DFT results

With DFT-PBE, we obtain for Sc₄YB₂N₇ (#8) a mean distance between the yttrium site and the 3 closest atoms of 2.228 Å.
Calculations on SnHfO₂S (#123) (pressurized to 4 GPa) with DFT-PBEsol yield a hole effective mass (harmonic mean over directions) of 0.102 m0.
With DFT-PBE, we obtain for CoCuSi₂ (#31) (biaxially strained by -0.75% in the (100) plane) an atomic volume of 12.4 Å³ per atom.
With DFT (r2SCAN), we obtain for Tl2BrI (P4/mmm) a theoretical E_g of 2.11 eV.
With DFT-PBE, we obtain for Mg4HfSiO8 (C2/m) (+1% uniaxial strain along [010]) an electron effective mass m* of 0.41 m0.
Calculations on AgInAsCl (#24) (biaxially strained by -2% in the (001) plane) with DFT-PBE yield an a of 6.149 Å, a b of 6.577 Å, a c of 11.56 Å, a crystal density of 4.730 g/cm3, an avg. NN distance r_NN of 2.594 Å and a minimum distance from Ag to its nearest neighbors of 2.535 Å.
With DFT (LDA), we obtain for MgCd₂Mn₃Te₆ (#123) (remark: doubtful: it includes the strain energy of another functional's geometry) a ΔH_f of -0.03 eV/atom.
With DFT-PBEsol, we obtain for MgSnN₂ (#156) an atomic volume of 14.0 Å³ per atom.
Calculations on SnCO₄ (#125) with MACE-MPA-0 (machine-learned potential) yield an atomic volume of 9.3 Å³ per atom.
Calculations on olivine FePO4 (Pnma) with DFT-PBEsol (remark: not the ground state) yield an atomic volume of 11.0 Å³ per atom. In experiments on it, the volume is 11.32 Å³/atom (diffraction).
Calculations on Sn₂BiTaO₆ (#25) with HSE06@PBE yield a theoretical E_g of 2.47 eV.
With DFT-PBE, we obtain for TlCaLaMoO6 (F-43m) a crystal density of 6.604 g/cm3, an avg. NN distance r_NN of 2.159 Å, an a of 8.333 Å and a mean distance between the calcium site and the 6 closest atoms of 2.247 Å.
With EAM (force field), we obtain for Co3Cu (P-6m2) (remark: without LO-TO splitting) a highest phonon wavenumber at q = 0 (without LO–TO splitting) of 310 cm-1.
Calculations on NiPt (#166) with DFT-PBE yield a magnetization M of 0.53 μ_B/atom. When Ni0.5Pt0.5 (alloy, Fm-3m) is measured, the saturation moment per atom is 0.22 μB (average moment per atom).
With DFT-PBEsol, we obtain for hexagonal Laves phase ScRu₂ (biaxially strained by +1.5% in the (10-10) plane) an atomic volume of 16.0 Å³ per atom.
Calculations on MnGe4Se2Te3 (I4mm) with DFT-PBE yield a crystal density of 5.863 g/cm3, an avg. NN distance r_NN of 2.791 Å, an a of 4.130 Å, a c of 29.43 Å and a mean distance between the manganese site and the 5 closest atoms of 2.893 Å.
Calculations on InAl₂N₃ (#156) ((0001) in-plane biaxial strain of -4.5%, no out-of-plane cell relaxation) with DFT (LDA) yield a strain-induced change in total energy of 69.52 meV/atom and a direction-averaged in-plane stress σ_ip (positive for tension) of -23.02 GPa.
With PBE0, we obtain for ordered WS₁.₂₅Se₀.₇₅ (#156) ((0001) in-plane biaxial strain of -3%, no out-of-plane cell relaxation) a theoretical minimum vertical band gap of 2.821 eV.
With hybrid DFT (HSE06), we obtain for Cs₂SiF₆ (#225) a theoretical minimum vertical band gap of 9.425 eV.
With DFT (r2SCAN), we obtain for GaMgInO₄ (#160) a ΔH_f of -2.25 eV/atom.
Calculations on ordered Ba₀.₅Sr₀.₅O (#166) (biaxially strained by -3% in the (0001) plane) with PBEsol+D3(BJ) yield an ε(0) of 29.8.
With HSE06@PBE, we obtain for Sn₃S₅Se (#156) (biaxially strained by -0.75% in the (0001) plane) a theoretical E_g of 1.38 eV.
With DFT-PBEsol, we obtain for SrAl2Si2 (P-3m1) (+2% uniaxial strain along [0001]) an a of 4.164 Å, a c of 7.475 Å, a crystal density of 2.926 g/cm3, an avg. NN distance r_NN of 2.648 Å, a minimum distance from Al to its nearest neighbors of 2.519 Å and a maximum distance from Al to its first-shell neighbors of 2.602 Å. In the lab, unstrained SrAl2Si2 (trigonal CaAl2Si2-type, P-3m1) shows a = 4.19, c = 7.429 Å (powder XRD).
Calculations on Si-II with PBE+D3 (remark: without LO-TO splitting) yield a highest phonon wavenumber at q = 0 (without LO–TO splitting) of 336 cm-1. Experimentally, Si (Fd-3m) has a highest zone-centre phonon of 520 cm⁻¹ (Raman scattering).